Computed values

CsCl-type CsI (Pm-3m) / DFT (PBEsol) / Poisson's ratio (Hill average): 0.244 / longitudinal speed of sound in a polycrystal: 2.229 km/s / transverse speed of sound in a polycrystal: 1.297 km/s / elastic Debye temperature: 119.6 K [experimental value: Poisson's ratio 0.27 (cubic, polycrystal, 293 K), longitudinal speed of sound 2.225 km/s (CsCl type, 286 K, Hill average from single-crystal constants, ultrasonic pulse), transverse speed of sound 1.267 km/s (CsCl structure, polycrystal, derived from elastic constants and density, VRH average), Debye temperature 124 K (single crystal, calorimetric, specific heat at 1.7-20 K)]